Crystal  Space group  Case  Method  Result  observed
(100) orthorhombic O1 Si1 Sr3 surface  Pnma  thickness t = 14.1 Å  r²SCAN  theoretical E_g 0.27 eV  O1 Si1 Sr3 (Pnma): optical gap = 0.84 eV (from a Tauc plot for a direct gap, at room temperature, by diffuse reflectance, on a pressed powder)
hexagonal Ba1 O3 Pd1  P6_3mc  -  HSE06  enthalpy of formation -1.46 eV per atom  -
(11-20) rhombohedral Ga1 Ru2 Sc4 Zn1 surface  R-3m  thickness t = 9.1 Å  PET-MAD-S 1.6 (machine-learned potential)  specific surface energy 1.57 J/m²  -
orthorhombic Al4 Cu2 Ni1 Ru1  Amm2  point defect V(Ru)×, 32-atom supercell  GGA-PBEsol  D(E) averaged from about 0.4 eV below to about 0.4 eV above E_F 0.304 states/eV per atom  -